DFT results

[DFT-PBEsol] beta-Sn (I41/amd): volume per atom = 26.9 A^3/atom [expt.: volume 27.05 Å³/atom (diffraction)]
[PET-OMat-S (machine-learned potential)] cubic barium (Ba) (Im-3m, cubic), at 4.5 GPa: volume per atom = 46.2 A^3/atom [expt.: Ba (Im-3m) at ambient pressure: volume 63.44 Å³/atom (300 K, diffraction)]
[DFT-PBEsol] PdHg2 (P4/mmm): volume per atom = 21.8 A^3/atom
[DFT-PBEsol] rutile tin dioxide, +2.25% biaxial strain in the (001) plane: volume per atom = 12.6 A^3/atom [expt.: unstrained SnO2 (P42/mnm): volume 11.92 Å³/atom (diffraction)]
[GFN1-xTB (tight binding)] tetragonal ordered AlP0.5As0.5 (P-4m2, tetragonal), +4.5% biaxial strain in the (001) plane: volume per atom = 22.2 A^3/atom
[DFT-PBEsol] cubic titanium dichloride (TiCl2) (Fm-3m, cubic): volume per atom = 19.1 A^3/atom
[DFT-PBEsol] CsCl-type CsBr (Pm-3m), at 4 GPa: volume per atom = 32.5 A^3/atom
[MACE-MPA-0 (machine-learned potential)] α-beryllium oxide: volume per atom = 7.1 A^3/atom [expt.: volume 6.90 Å³/atom (diffraction)]
[DFT-PBEsol] CaB2SnO6 (R-3): volume per atom = 11.0 A^3/atom [expt.: volume 10.96 Å³/atom (diffraction)]
[DFT-PBE] hexagonal silicon carbide (SiC) (P-6m2, hexagonal): volume per atom = 11.1 A^3/atom [expt.: SiC (R3m): volume 10.34 Å³/atom (diffraction)]
[DFT (LDA)] zinc-blende aluminum arsenide (F-43m, cubic): volume per atom = 22.4 A^3/atom [expt.: volume 22.67 Å³/atom (diffraction)]
[AM05] rhombohedral Ba2ClCuO2 (R-3m, rhombohedral), +1.5% uniaxial strain along [0001]: volume per atom = 25.0 A^3/atom [expt.: unstrained Ba2ClCuO2 (R-3m): volume 24.99 Å³/atom (diffraction)]
[PET-OMAD-S (machine-learned potential)] SrAg3 (Pm-3m): volume per atom = 22.3 A^3/atom
[PBE+D3] rock-salt calcium selenide, +2.4% biaxial strain in the (001) plane: volume per atom = 26.9 A^3/atom
[RPBE] fluorite calcium fluoride, at 20 GPa: volume per atom = 12.1 A^3/atom [expt.: CaF2 (Fm-3m) at ambient pressure: volume 13.59 Å³/atom (298 K, diffraction)]
[revTPSS] B2NAs (P-4m2), -3% uniaxial strain along [110]: volume per atom = 9.4 A^3/atom
[AM05] trigonal BaMg2Sb2 (P-3m1, trigonal), at 3 GPa: volume per atom = 29.8 A^3/atom [expt.: BaMg2Sb2 (P-3m1) at ambient pressure: volume 31.92 Å³/atom (diffraction)]
[DFT-r2SCAN] beta-Li3N (P63/mmc): volume per atom = 8.4 A^3/atom [expt.: Li3N (P6/mmm): volume 11.36 Å³/atom (diffraction)]
[DFT-r2SCAN] antiperovskite ClNa3O, +1.5% biaxial strain in the (001) plane: volume per atom = 18.2 A^3/atom [expt.: unstrained ClNa3O (Pm-3m): volume 18.18 Å³/atom (diffraction)]
[DFT-PBE] rock-salt hafnium nitride: volume per atom = 11.7 A^3/atom [expt.: volume 11.53 Å³/atom (diffraction)]
[DFT-r2SCAN] hexagonal Ge2WZr (P-6m2, hexagonal): volume per atom = 18.5 A^3/atom
[PET-MAD-S 1.6 (machine-learned potential)] tetragonal CuMo (P4/mmm, tetragonal): volume per atom = 13.7 A^3/atom
[PET-OMAD-S (machine-learned potential)] half-Heusler HfNiSi: volume per atom = 15.7 A^3/atom
[DFT-PBE] tetragonal ordered Cs0.5Li0.5F (P4/mmm, tetragonal): volume per atom = 22.0 A^3/atom [expt.: Cs0.5Li0.5F (C2/c): volume 17.88 Å³/atom (diffraction)]
[DFT-PBEsol] cristobalite-type boron phosphate (I-4, tetragonal), -1.5% biaxial strain in the (100) plane: volume per atom = 10.3 A^3/atom [expt.: unstrained BPO4 (I-4): volume 10.38 Å³/atom (diffraction)]
[PET-OMAD-S (machine-learned potential)] hexagonal Cu2TaTi (P-6m2, hexagonal): volume per atom = 14.5 A^3/atom
[DFT (LDA)] tetragonal zirconium difluoride (ZrF2) (I4/mmm, tetragonal): volume per atom = 11.9 A^3/atom
[AM05] wurtzite gallium nitride, -2% uniaxial strain along [0001]: volume per atom = 11.4 A^3/atom [expt.: unstrained GaN (P63mc): volume 11.52 Å³/atom (diffraction)]
[DFT-PBE] fluorite-type copper dialuminide (Fm-3m, cubic): volume per atom = 16.4 A^3/atom [expt.: CuAl2 (I4/mcm): volume 14.96 Å³/atom (diffraction)]
[DFT (LDA)] cubic AgAuCd2 (Fm-3m, cubic): volume per atom = 17.5 A^3/atom [expt.: volume 18.35 Å³/atom (diffraction)]
[DFT-PBEsol] Ni3Si (Pm-3m), -0.8% uniaxial strain along [110]: volume per atom = 10.3 A^3/atom
[DFT-PBE] B2 nickel monoaluminide (Pm-3m, cubic): volume per atom = 12.1 A^3/atom [expt.: volume 11.96 Å³/atom (diffraction)]